First-principles data

1. GeSiO4 (space group C2, monoclinic), +1.6% (001) biaxial strain: GLLB-SC calculated E_g^dir 7.662 eV
2. Sn3Si5 (space group Cm): PBE DOS within ~0.4 eV of E_F 0.109 states/eV per atom
3. Ni3Ag3Sn2 (space group Pm, monoclinic): PBEsol calculated density 9.938 g cm⁻³, average nearest-neighbor distance ⟨d_NN⟩ 2.588 angstrom, cell parameter a 5.227 angstrom, b-axis length 4.333 angstrom, unit-cell parameter c 5.446 angstrom, β (conventional cell) 93.06 degrees
4. B2 rubidium iodide, +2% (001) biaxial strain: PBE calculated E_g^dir 3.382 eV [measured: unstrained RbI (NaCl structure, Fm-3m): band gap 6.15 eV]
5. rock-salt AgF (space group Fm-3m): LDA DOS within ~0.2 eV of E_F 0.616 states/eV per atom, mean Fermi velocity ⟨v_F⟩ 2.002 10⁵ m/s
6. RbMnF4 (space group P2_1/c, monoclinic): PBE+U max. atomic spin moment m_s 3.870 μ_B [measured: ordered moment 2.97 μB (for Mn, 1.5 K, neutron powder diffraction)]
7. dihafnium nitride (space group P4_2/mnm, tetragonal): PBEsol formation energy per atom -1.39 eV per atom
8. CdZnO2 (space group P4/mmm, tetragonal): rev-vdW-DF2 electronic density of states at the Fermi level N(E_F) 0.097 states/eV per atom
9. WMo3Te8 (space group P-6m2, hexagonal): HSE06 calculated E_g^dir 1.428 eV
10. Ge3Si5 (space group Amm2, orthorhombic), +3% (001) biaxial strain: PBEsol E_strained − E_unstrained 16.84 meV/atom, mean in-plane stress (negative in compression) 4.074 GPa
11. MgZnO2 (space group Pmn21): HSE06@PBE calculated E_g^dir 3.520 eV [measured: MgZnO2 (alloy, P63mc): band gap 4.5 eV (film)]
12. YTOS (space group I4/mmm, tetragonal): HSEsol calculated E_gap 1.75 eV [measured: band gap 1.9 eV]